Calculated properties

PbCl4 (space group I-42m, no. 121) / vdW-DF-cx / lowest Γ-point phonon frequency excluding acoustic modes (imaginary reported as negative): 52.23 cm⁻¹
Ba2LuFeO6 (space group Fm-3m, no. 225) / AM05 (remark: not the ground state; doubtful: it includes the strain energy of another functional's geometry) / formation enthalpy: -2.67 eV/atom
YLu3S8 (space group P1, no. 1), constrained to the YSc3S8 lattice / r2SCAN meta-GGA / computed energy band gap: 2.04 eV
Hf2Pt2ZnHg (space group C2/m, no. 12), +0.8% isotropic strain within the (001) plane / SevenNet-l3i5 (machine-learned potential) (remark: without LO-TO splitting) / highest Γ-point phonon frequency: 212 cm⁻¹
Ti2Cr (space group Cmcm, no. 63) / HISS / D(E) averaged from about 0.2 eV below to about 0.2 eV above EF: 0.816 states/eV per atom
hexagonal InFeO3 (space group P63/mmc), at 12 GPa / HSE06 hybrid DFT (remark: not the ground state) / maximum site-projected spin moment: 4.088 μB
ordered ScTe0.5Se0.5 (space group P6_3/mmc, no. 194) / PET-OMat-S (machine-learned potential) / Voigt–Reuss–Hill shear modulus: 39.47 GPa / polycrystalline Young's modulus (Hill): 99.93 GPa / single-crystal elastic constant C11: 106.6 GPa / single-crystal elastic constant C12: 46.54 GPa / single-crystal elastic constant C13: 53.30 GPa / single-crystal elastic constant C33: 123.3 GPa
FeRh2In (space group P4/mmm, no. 123), uniaxially strained by -3% along [100] / HSE06 hybrid DFT / computed energy band gap: 0.00 eV
LiNbS3 (space group R3c) / DFT (PBEsol) / electron band mass: 0.39 m_0
TaNiGa (space group F-43m, no. 216), -2% isotropic strain within the (001) plane / DFT (PBEsol) / energy relative to the unstrained structure: 12.91 meV/atom / avg. in-plane stress (+ = tension): -6.931 GPa
ordered Mg0.2Cd0.8Te (space group R3m, no. 160) / PET-MAD-S 1.6 (machine-learned potential) / bulk modulus: 37 GPa
HfTiSi2 (space group Pmn21) / r2SCAN meta-GGA / electron-phonon coupling strength λ: 0.136 / electron mean free path at room temperature: 15.61 nm
SrAu2Cd (space group R-3m, no. 166) / SOGGA11 / volume per atom: 27.3 Å^3/atom
Zr2Ti3Ir (space group R-3m) / MS-PBEl / formation enthalpy: -0.47 eV/atom
LaCuOS (space group Cmme, no. 67) / HSE06 hybrid DFT / computed Eg (direct): 2.539 eV; vs measured: LaCuOS (P4/nmm): optical gap 3.1 eV (reflectivity)
KCaBr3 (space group Cmcm, no. 63), -2.25% (001) biaxial strain, out-of-plane dimension fixed / HSE06+BSE / exciton binding energy (lowest direct state): 0.826 eV / lowest bright exciton energy: 4.964 eV / refractive index at λ = 589 nm from the Bethe–Salpeter equation: 1.925
CaTiO3 (space group R-3, no. 148) / HSE06 hybrid DFT / computed energy band gap: 5.42 eV; vs measured: CaTiO3 (perovskite, Pnma): band gap 3.49 eV (commercial sample)
Heusler FeCo2Ge (space group Fm-3m), +2.4% uniaxial strain along [110], other dimensions held / HSE06 hybrid DFT / computed energy band gap: 0.00 eV
AuAsCO (space group P2_1/m, no. 11) / DFT-LDA / Voigt–Reuss–Hill shear modulus: 9.81 GPa / polycrystalline Young's modulus (Hill): 26.31 GPa / Poisson's ratio (Voigt–Reuss–Hill average): 0.341
NaInSe2 (space group P-3m1, no. 164) / r2SCAN meta-GGA / volume per atom: 24.2 Å^3/atom; vs measured: NaInSe2 (R-3m): volume 23.79 Å³/atom (diffraction)
CuGa3P2S2 (space group P-4m2, no. 115) / HSE06 hybrid DFT / formation enthalpy: -0.61 eV/atom
TiZrGe (space group Ima2) / PBEsol+DMFT (remark: doubtful: differences from other cells or methods may come from unequal k-meshes, smearings or other settings) / quasiparticle mass enhancement: 1.112
Sc2O2S (space group P-3m1, no. 164) / HSE06 hybrid DFT (remark: doubtful: it includes the strain energy of another functional's geometry) / formation enthalpy: -3.26 eV/atom; vs measured: Sc2O2S (hexagonal, P63/mmc): formation enthalpy -1828 kJ/mol, or -3.789 eV/atom (298 K)
ordered Cd0.5Zn0.5Se (space group R3m, no. 160), -1% isotropic strain within the (0001) plane / DD-RSH-CAM / computed Eg (direct): 1.929 eV; vs measured: unstrained Cd0.5Zn0.5Se (alloy, F-43m): band gap 2.1 eV (experimental value quoted from Adachi's 2009 compilation)